Pd-Zr-Sn compound Pd2ZrSn (space group Fm-3m); optB86b-vdW; energy of formation: -0.75 eV/atom
sillenite-type Bi12GeO20; r2SCAN, corrected for spin-orbit coupling; energy of formation: -1.21 eV/atom
A15 Nb3Pb; RPBE; energy of formation: 0.13 eV/atom; vs experimental value: formation enthalpy = -41.6 kJ/mol (high-temperature direct synthesis calorimetry)
Li2WO4 (space group R-3); vdW-DF2; energy of formation: -2.65 eV/atom; vs experimental value: formation enthalpy = -1604 kJ/mol (trigonal)
vysotskite (palladium(II) sulfide); BLYP; energy of formation: -0.35 eV/atom; vs experimental value: formation enthalpy = -75 kJ/mol, or -0.39 eV/atom (298 K, thermochemical tables)
barium aluminum selenide BaAl4Se7 (space group Pc); rev-vdW-DF2; energy of formation: -1.13 eV/atom
CsGeI3 (space group R3m); DFT (r2SCAN); energy of formation: -0.94 eV/atom
orthorhombic caesium sulfate; vdW-DF2; energy of formation: -1.94 eV/atom; vs experimental value: formation enthalpy = -339.4 kcal/mol (298 K)
Ba3InS4Cl (space group I4/mcm); DFT (r2SCAN); energy of formation: -2.11 eV/atom
Cd12Ge17B8O58 (space group P-4); B3LYP; energy of formation: -1.80 eV/atom
L12 PtCu3; DFT-PBE; energy of formation: -0.14 eV/atom; vs experimental value: formation enthalpy = -43.19 kJ/mol (powder, direct synthesis calorimetry)
thorium oxysulfide (space group P4/nmm); HSE06, corrected for spin-orbit coupling; energy of formation: -3.24 eV/atom
α-germanium monosulfide; OFR2; energy of formation: -0.25 eV/atom; vs experimental value: formation enthalpy = -0.358 eV/atom (298 K)
YB4 (space group P4/mbm); RPBE; energy of formation: -0.58 eV/atom; vs experimental value: formation enthalpy = -261.7 kJ/mol (UB4 type, 298 K, reaction calorimetry with Pt)
Ho-Pt compound HoPt3 (space group Pm-3m); vdW-DF2; energy of formation: -1.10 eV/atom
L12 CrPt3 (space group Pm-3m); DFT (r2SCAN); energy of formation: -0.34 eV/atom